Simulation summary

[PBE+D3] tetragonal Ba₉SrTi₁₀O₃₀ [P4, tetragonal]: electronic permittivity = 6.05
[G0W0 from PBE] magnesium oxide, on the r2SCAN structure: calculated least direct gap = 7.63 eV; vs measured: band gap = 7.8 eV (direct)
[vdW-DF2] PbCl2-type ThS2 [Pnma]: volume = 24.5 Å³ per atom; vs measured: volume = 22.29 Å³/atom (diffraction)
[revPBE+D3] layered perovskite Sr2RuO4 [I4/mmm]: elastic constant C33 = 239 GPa, elastic constant C44 = 61.2 GPa, elastic constant C66 = 58.6 GPa; vs measured: C33 = 257.2 GPa (tetragonal layered perovskite, single crystal, 4 K, resonant ultrasound spectroscopy), C44 = 65.7 GPa (300 K, resonant ultrasound spectroscopy), C66 = 61.2 GPa (300 K, resonant ultrasound spectroscopy)